When wurtzite GaN (space group P63mc) (+1% uniaxial strain along [1-100]) is calculated with GGA-PBEsol, the atomic volume is 11.4 Å^3/atom. Experimentally, unstrained GaN (P63mc) has a volume of 11.52 Å³/atom (diffraction). When TaNbO5 (space group Pm, monoclinic) (under biaxial strain of -0.8% in the (001) plane) is calculated with PET-OMAD-S (machine-learned potential), the atomic volume is 13.6 Å^3/atom. We ran DFT-LDA on CsVMo2O8 (space group P-3m1, trigonal) (at a pressure of 8 GPa) and found that its largest atomic spin magnetic moment is 1.195 μ_B. We ran GGA-PBEsol on ZrTa2Nb2N5 (space group I4/mmm, tetragonal) and found that its ΔEf is -1.30 eV per atom.